Computed values

Mn5Nb(PO4)6 in P1 by r²SCAN+U shifted to the HSE06 gap => refractive index at 589 nm (at 49° from c) 1.80, refractive index at 589 nm (another way at 49° from c) 1.86, refractive index at 589 nm (at 28° from a) 1.90
scheelite-type NaIO4 in I41/a by r²SCAN shifted to the HSE06 gap => refractive index at 589 nm (across c) 1.86, refractive index at 589 nm (along c) 1.84 [expt.: refractive index 1.705 (H0_4, tetragonal, at 589 nm, in the basal plane), refractive index 1.743 (powder, at 589 nm, along c, grain immersion in white light)]
TlLaZnSe3 in Cmcm by r²SCAN+rVV10 shifted to the HSE06 gap => refractive index at 589 nm (along a) 2.91, refractive index at 589 nm (along b) 2.80, refractive index at 589 nm (along c) 2.79
K2PuO4 in I4/mmm by r²SCAN shifted to the HSE06 gap => refractive index at 589 nm (across c) 1.98, refractive index at 589 nm (along c) 1.95
KIn(CO3)2 in R-3 by r²SCAN shifted to the HSE06 gap => refractive index at 589 nm (across c) 1.69, refractive index at 589 nm (along c) 1.51
Pb2IrF8 in C2/m by r²SCAN shifted to the HSE06 gap => refractive index at 589 nm (along b) 1.68, refractive index at 589 nm (perpendicular to the bc plane) 1.69, refractive index at 589 nm (along c) 1.77
Sr2InIrO6 in P21/c by r²SCAN shifted to the HSE06 gap => refractive index at 589 nm (at 53° from a) 2.19, refractive index at 589 nm (at 42° from c) 2.33, refractive index at 589 nm (at 47° from b) 2.69
Ti4OS8Cl6 in C2/c by r²SCAN+rVV10 shifted to the HSE06 gap => refractive index at 589 nm (along b) 2.36, refractive index at 589 nm (at 14° from a) 2.37, refractive index at 589 nm (at 32° from c) 2.40
ordered Mg0.75Zn0.25O in P4/mmm by r²SCAN shifted to the HSE06 gap => refractive index at 589 nm (across c) 1.81, refractive index at 589 nm (along c) 1.80
C13H10O4S2 in P21/m by r²SCAN+rVV10 shifted to the HSE06 gap => refractive index at 589 nm (along b) 1.60, refractive index at 589 nm (at 5° from a) 1.99, refractive index at 589 nm (nearly perpendicular to the ab plane) 2.32
Li2EuSiO4 in P3121 by r²SCAN shifted to the HSE06 gap => refractive index at 589 nm (across c) 1.81, refractive index at 589 nm (along c) 1.79
C14H12N4 in P-1 by r²SCAN+rVV10 shifted to the HSE06 gap => refractive index at 589 nm (at 26° from a) 1.67, refractive index at 589 nm (at 33° from b) 1.97, refractive index at 589 nm (at 26° from c) 2.04
Li2AlO(BO3) in P21/c by r²SCAN shifted to the HSE06 gap => refractive index at 589 nm (at 41° from a) 1.54, refractive index at 589 nm (along b) 1.56, refractive index at 589 nm (at 47° from c) 1.59
KMnPO3F3 in P21/c by r²SCAN+U shifted to the HSE06 gap => refractive index at 589 nm (along b) 1.58, refractive index at 589 nm (at 39° from a) 1.60, refractive index at 589 nm (at 14° from c) 1.68
Cu2InAlSe4 in I-4 by r²SCAN shifted to the HSE06 gap => refractive index at 589 nm (across c) 3.01, refractive index at 589 nm (along c) 2.97
La3ONS2 in C2/m by r²SCAN shifted to the HSE06 gap => refractive index at 589 nm (nearly perpendicular to the ab plane) 2.43, refractive index at 589 nm (along b) 2.44, refractive index at 589 nm (at 4° from a) 2.44
Ag2Cr2SiS6 in C2/m by r²SCAN shifted to the HSE06 gap => refractive index at 589 nm (along c) 2.79, refractive index at 589 nm (along b) 2.96, refractive index at 589 nm (perpendicular to the bc plane) 2.96
NdCrOS2 in C2/m by r²SCAN shifted to the HSE06 gap => refractive index at 589 nm (at 22° from a) 3.03, refractive index at 589 nm (at 22° from c) 3.33, refractive index at 589 nm (along b) 3.67
AgNiRuF6 in P-31c by r²SCAN+U shifted to the HSE06 gap => refractive index at 589 nm (across c) 1.68, refractive index at 589 nm (along c) 1.64
C7H6AgF3N2O2 in P-1 by r²SCAN+rVV10 shifted to the HSE06 gap => refractive index at 589 nm (at 46° from b) 1.55, refractive index at 589 nm (at 30° from c) 1.81, refractive index at 589 nm (at 44° from a) 1.85
Li2Cu2O(SO4)2 in P4_2 by r²SCAN shifted to the HSE06 gap => refractive index at 589 nm (across c) 1.67, refractive index at 589 nm (along c) 1.83
Tl2SeCl2F4 in I4/mmm by r²SCAN shifted to the HSE06 gap => refractive index at 589 nm (across c) 1.97, refractive index at 589 nm (along c) 2.43
AlVO3 in Pnma by r²SCAN+U shifted to the HSE06 gap => refractive index at 589 nm (along a) 2.16, refractive index at 589 nm (along b) 2.24, refractive index at 589 nm (along c) 2.10
Cs3Ho2TmTe6 in C2/m by r²SCAN+rVV10 shifted to the HSE06 gap => refractive index at 589 nm (perpendicular to the ab plane) 2.61, refractive index at 589 nm (along b) 2.80, refractive index at 589 nm (along a) 2.80